DFT results

crystal & space group & functional & remark & theoretical band gap E_g [eV] & measured \\
\hline
LiNbO3-type LiTaO₃ & - & HSE & - & 5.5 & band gap 4.53 eV (powder, diffuse reflectance) \\
monoclinic RbLiZnO₂ & C2/m & r²SCAN & - & 2.8 & - \\
monoclinic Hg(BF₄)F & C2/c & r²SCAN & - & 3.2 & - \\
BP & P63mc & r²SCAN & - & 1.5 & BP (F-43m): band gap 2.0 eV (298 K) \\
trigonal MgCd₅As₂Cl₆ & P3̄m1 & HSE & - & 2.7 & - \\
K2NiF4-type Sr₂TiO₄ & - & HSE & - & 3.5 & optical gap 3.46 eV (from a Tauc plot for an indirect gap, at an unstated temperature, by diffuse reflectance, on a powder) \\
cubic antiperovskite Ca₃SbN & - & evGW0 & - & 1.6 & - \\
cubic NpSi₃ & Pm3̄m & r²SCAN & - & 0.0 & - \\
orthorhombic TlBO₃ & Pnma & HSE & - & 1.3 & - \\
K6SbCl3 & Pmn21 & HSE & - & 1.2 & - \\
rhombohedral Li₂CdCl₄ & R3̄m & HSE & - & 4.1 & - \\
rhombohedral RbBaH₃ & R3̄ & HSE & - & 3.8 & - \\
rhombohedral Cs₂ZrB₆O₁₂ & R3̄ & HSE & - & 6.8 & - \\
PbFCl-type CaHCl & P4/nmm & HSE & - & 4.9 & - \\
Sc4C2PI & P63/mmc & r2SCAN+rVV10 & - & 0.0 & - \\
tetragonal SrLa₂S₃F₂ & P4/nmm & r²SCAN & - & 1.9 & - \\
SrSI & P21/c & HSE & - & 3.1 & - \\
LaPd2Si2 & I4/mmm & r²SCAN & - & 0.0 & band gap 0 eV (a metal, no gap) \\
LaPd3B & Pm-3m & r2SCAN+rVV10 & - & 0.0 & - \\
cubic CaIr & Pm3̄m & GGA-PBE & - & 0.0 & - \\
PbSb2O6-type CaSb2O6 & P-31m & HSE & - & 4.8 & band gap 3.6 eV (layered structure) \\
tetragonal Cs₂IBr & P4/mmm & r2SCAN+rVV10 & - & 4.5 & - \\
rhombohedral NbIO₆ & R3̄ & HSE & - & 3.2 & - \\
tetragonal ZrOS & - & DD-r2SCANH with spin-orbit coupling & - & 1.7 & - \\
Li2SnTeO6 & C2 & r²SCAN & - & 3.4 & Li2SnTeO6 (Pnn2): band gap 4.0 eV \\
orthorhombic NbOCl₂F & Cmcm & HSE & - & 2.7 & - \\
rhombohedral KTmS₂ & R3̄m & r²SCAN & 4f levels left out & 2.8 & - \\
rhombohedral Li₂PdCl₆ & R3̄ & HSE06+D3 & - & 2.8 & - \\
orthorhombic IrB₃S₃ & Cmc2₁ & HSE & - & 3.3 & - \\
hexagonal NaSiBO₄ & P6₃ & r²SCAN & - & 6.2 & - \\
tetragonal CuAlBr₄ & P4̄2c & HSE & - & 4.0 & optical gap 4.39 eV (powder, diffuse reflectance onset) \\
half-Heusler ZrIrSb & - & an optimally tuned hybrid with spin-orbit coupling & - & 1.8 & optical gap 1.9 eV (diffuse reflectance) \\